monoclinic CuNa4O3 in Cc by G0W0 from HSE06 → minimum direct quasiparticle gap within a single spin channel (G_0W_0, HSE06 starting point) 4.25 eV, energy separation between spin-up and spin-down conduction band minima from one-shot GW on HSE06 0.09 eV, QP energy gap E_g from HSE06-based G0W0 4.16 eV, splitting between majority- and minority-spin valence band edges in HSE06-based G0W0 0.16 eV
rhombohedral AlCr3Mg2S8 in R-3m by G0W0 from HSE06 → minimum direct quasiparticle gap within a single spin channel (G_0W_0, HSE06 starting point) 3.76 eV, energy separation between spin-up and spin-down conduction band minima from one-shot GW on HSE06 0.00 eV, QP energy gap E_g from HSE06-based G0W0 3.54 eV, splitting between majority- and minority-spin valence band edges in HSE06-based G0W0 0.00 eV
NiMnF6 in R-3 by G0W0 from HSE06 → minimum direct quasiparticle gap within a single spin channel (G_0W_0, HSE06 starting point) 5.94 eV, energy separation between spin-up and spin-down conduction band minima from one-shot GW on HSE06 0.64 eV, QP energy gap E_g from HSE06-based G0W0 5.25 eV, splitting between majority- and minority-spin valence band edges in HSE06-based G0W0 0.74 eV
tetragonal MgO4Ti2 in I41/a by G0W0 from HSE06 → minimum direct quasiparticle gap within a single spin channel (G_0W_0, HSE06 starting point) 2.39 eV, energy separation between spin-up and spin-down conduction band minima from one-shot GW on HSE06 0.00 eV, QP energy gap E_g from HSE06-based G0W0 2.36 eV, splitting between majority- and minority-spin valence band edges in HSE06-based G0W0 0.00 eV
γ-O5Ti3 in C2/c by G0W0 from HSE06 → minimum direct quasiparticle gap within a single spin channel (G_0W_0, HSE06 starting point) 0.77 eV, energy separation between spin-up and spin-down conduction band minima from one-shot GW on HSE06 0.07 eV, QP energy gap E_g from HSE06-based G0W0 0.77 eV, splitting between majority- and minority-spin valence band edges in HSE06-based G0W0 4.17 eV [measured: O5Ti3 (C2/m): band gap 0.14 eV]
monoclinic O7P2V in P21 by G0W0 from HSE06 → minimum direct quasiparticle gap within a single spin channel (G_0W_0, HSE06 starting point) 3.73 eV, energy separation between spin-up and spin-down conduction band minima from one-shot GW on HSE06 0.61 eV, QP energy gap E_g from HSE06-based G0W0 3.73 eV, splitting between majority- and minority-spin valence band edges in HSE06-based G0W0 1.19 eV
triclinic Cs2Cu3F10Ni in P-1 by G0W0 from HSE06 → minimum direct quasiparticle gap within a single spin channel (G_0W_0, HSE06 starting point) 6.35 eV, energy separation between spin-up and spin-down conduction band minima from one-shot GW on HSE06 1.70 eV, QP energy gap E_g from HSE06-based G0W0 6.31 eV, splitting between majority- and minority-spin valence band edges in HSE06-based G0W0 0.03 eV
tetragonal perovskite O3PbV by G0W0 from HSE06 → minimum direct quasiparticle gap within a single spin channel (G_0W_0, HSE06 starting point) 3.70 eV, energy separation between spin-up and spin-down conduction band minima from one-shot GW on HSE06 0.00 eV, QP energy gap E_g from HSE06-based G0W0 3.42 eV, splitting between majority- and minority-spin valence band edges in HSE06-based G0W0 0.00 eV
4H-BaMnO3 in P63/mmc by G0W0 from HSE06 → minimum direct quasiparticle gap within a single spin channel (G_0W_0, HSE06 starting point) 3.95 eV, energy separation between spin-up and spin-down conduction band minima from one-shot GW on HSE06 0.00 eV, QP energy gap E_g from HSE06-based G0W0 3.95 eV, splitting between majority- and minority-spin valence band edges in HSE06-based G0W0 0.00 eV
rhombohedral O3ScTi in R-3 by G0W0 from HSE06 → minimum direct quasiparticle gap within a single spin channel (G_0W_0, HSE06 starting point) 2.83 eV, energy separation between spin-up and spin-down conduction band minima from one-shot GW on HSE06 0.00 eV, QP energy gap E_g from HSE06-based G0W0 2.77 eV, splitting between majority- and minority-spin valence band edges in HSE06-based G0W0 0.00 eV
Mg3FeO4 in C2/m by G0W0 from HSE06 → minimum direct quasiparticle gap within a single spin channel (G_0W_0, HSE06 starting point) 4.01 eV, energy separation between spin-up and spin-down conduction band minima from one-shot GW on HSE06 0.00 eV, QP energy gap E_g from HSE06-based G0W0 3.81 eV, splitting between majority- and minority-spin valence band edges in HSE06-based G0W0 0.00 eV
orthorhombic O4TiV in C2221 by G0W0 from HSE06 → minimum direct quasiparticle gap within a single spin channel (G_0W_0, HSE06 starting point) 1.62 eV, energy separation between spin-up and spin-down conduction band minima from one-shot GW on HSE06 0.64 eV, QP energy gap E_g from HSE06-based G0W0 1.62 eV, splitting between majority- and minority-spin valence band edges in HSE06-based G0W0 1.59 eV
cubic O7V2Y2 in Fd-3m by G0W0 from HSE06 → minimum direct quasiparticle gap within a single spin channel (G_0W_0, HSE06 starting point) 2.35 eV, energy separation between spin-up and spin-down conduction band minima from one-shot GW on HSE06 0.75 eV, QP energy gap E_g from HSE06-based G0W0 2.18 eV, splitting between majority- and minority-spin valence band edges in HSE06-based G0W0 1.27 eV
triclinic MgMnNiO12Ti4Zn in P1 by G0W0 from HSE06 → minimum direct quasiparticle gap within a single spin channel (G_0W_0, HSE06 starting point) 4.12 eV, energy separation between spin-up and spin-down conduction band minima from one-shot GW on HSE06 0.00 eV, QP energy gap E_g from HSE06-based G0W0 4.11 eV, splitting between majority- and minority-spin valence band edges in HSE06-based G0W0 0.00 eV